MoSi2-type Ti2Pd (I4/mmm), Fe substituting for Pd, 1 in 9 by OFR2 (remark: doubtful: it includes the strain energy of another functional's geometry) => substitution energy 1.0 eV
Co5Fe3 (P3m1), (11-20) slab, thickness t = 3.7 Å by MEAM (force field) => surface energy 2.3 J/m²
Mg4Pb4Te3SSe4 (P1) by r²SCANh => theoretical band gap 1.4 eV
Sn2Pb6Te3S5 (Cm) by PET-MAD-S 1.6 (machine-learned potential) => volume 30 Å³ per atom
LaMn4Se8 (R-3m), neutral Mn vacancy (site 2 of 2), 26-atom cell, from the pure elements by MACE-MPA-0 (machine-learned potential) => formation energy 2.5 eV
ordered Ge0.625Si0.375 (Pm), bismuth substituting for silicon (BiSi) (site 2 of 3), 1 of 24 replaced by DFT (r2SCAN) => lattice constant a 6.500 Å, lattice constant b 3.956 Å, lattice constant c 6.832 Å, mean distance from the doped site to its 4 nearest neighbours 2.711 Å, change in volume per atom 1.427 %
VHf4S8Se2 (Cm), two-dimensional (2D) nanosheet, 1 monolayer by r²SCAN+D3(BJ) => largest spin moment on one atom 1.110 μB
PdTi2N (P6_3/mmc), neutral titanium vacancy defect (VTi), 32 atoms per supercell by DFT (r2SCAN) => mean outward shift of the defect site's first shell of neighbours 0.065 Å, largest shift of a host atom 0.123 Å
CuYSrSe3 (Cmcm) by r²SCAN+D3(BJ) => mean electronic relative permittivity 6.788, long-wavelength refractive index (mean over directions) 2.605
PtNi3 (R-3m) by BEEF-vdW => density of states within about 0.2 eV of the Fermi level 1.567 states/eV per atom, mean Fermi velocity 2.684 10⁵ m/s, spin polarisation near the Fermi level -77.65 %, largest spin moment on one atom 0.723 μB
SnCdK2 (Cmcm), neutral tin interstitial (Sn_i), 32 atoms per supercell by DFT (r2SCAN) => largest shift of a host atom 1.148 Å
FeScGe (P4/nmm), neutral scandium-on-germanium antisite defect (ScGe), 24 atoms per supercell by DFT (r2SCAN) => mean outward shift of the defect site's first shell of neighbours 0.124 Å, largest shift of a host atom 0.177 Å
In2Ga3P2Sb3 (Cm), (010) surface, 6.4 Å film by DFT (r2SCAN) => ionization potential 5.1 eV
FeCu3Se4 (P-43m) by DFT (r2SCAN) (remark: doubtful) => spin polarisation near the Fermi level 68.77 %
IrThSi3 (I4mm), gallium substituting for silicon (GaSi) (5-fold site), 16.7% Ga-doped, at a (001) biaxial strain of -2% (ordered structure's axes) by DFT (r2SCAN) => density of states within about 0.4 eV of the Fermi level 0.358 states/eV per atom
Ti2Al (Pnma), (100) surface, 10.2 Å film by hybrid DFT (HSE06) (remark: doubtful: it includes the strain energy of another functional's geometry) => surface energy 2.2 J/m²
ordered HgSe0.25S0.75 (Cm) by hybrid DFT (HSE06) => theoretical band gap 0.3 eV
Al4IrCaSi2 (P4/mmm), magnesium substituting for calcium (MgCa), 1 of 4 replaced by hybrid DFT (HSE06) => density of states within about 0.4 eV of the Fermi level 0.169 states/eV per atom
AlInSc2N4 (P4mm) by MS-PBEl (remark: doubtful: it includes the strain energy of another functional's geometry) => formation energy -1.0 eV per atom
ordered SnS0.5Se1.5 (Pmn2_1), neutral selenium-on-sulfur antisite defect (SeS), 24 atoms per supercell by rev-vdW-DF2 => theoretical widest gap near the Fermi level 0.305 eV, theoretical gap between filled and empty levels 0.305 eV
MgCa2BaSi2O8 (P-3), antimony substituting for silicon (SbSi), 1 of 6 replaced by DFT (r2SCAN) => lattice constant a 5.472 Å, lattice constant c 6.862 Å, mean distance from the doped site to its 4 nearest neighbours 1.951 Å, change in volume per atom 2.679 %
Co6TaGe6 (P6/mmm), (10-11) slab, thickness t = 7.5 Å by DFT (r2SCAN) => work function 4.9 eV
SnZnBa2 (Fm-3m), (110) slab, thickness t = 11.6 Å by DFT-PBEsol => surface energy 0.5 J/m²
SrGeOSe2 (P2_12_12_1), (100) slab, thickness t = 9.3 Å by SevenNet-l3i5+D3(BJ) (machine-learned potential) => surface energy 0.6 J/m²
Ni2CoFe (P-3m1), (10-10) slab, thickness t = 4.3 Å by hybrid DFT (HSE06) => theoretical band gap 0.0 eV
AlB2-type USi2 by DFT-PBEsol => volume 17 Å³ per atom [experiment: volume 20.08 Å³/atom (diffraction)]
InZnCa (P-62m), (10-10) slab, thickness t = 6.3 Å by DFT (r2SCAN) => surface energy 0.9 J/m²
Cu6Ag6Ru3Co (Pm) by DFT (r2SCAN) (remark: doubtful) => energy of mixing from Co2Ag3Cu3 and Ru2Ag3Cu3 in the R-3m structure -11.18 meV/atom
Fe4ScP2 (P4_2/mnm) by MACE-MPA-0 (machine-learned potential) => formation energy -0.7 eV per atom
SnInMg6 (P4/mmm), lead substituting for indium (PbIn), 1 of 8 replaced by r²SCAN+SOC (remark: doubtful) => density of states within about 0.4 eV of the Fermi level 0.423 states/eV per atom
TlAuS2 (P4/mbm), (100) slab, thickness t = 11.1 Å by DFT-PBEsol => ionization potential 5.1 eV
ordered Hf0.5Zr2.5Ru2 (P4/mmm), (110) slab, thickness t = 9.1 Å by TASK => work function 3.8 eV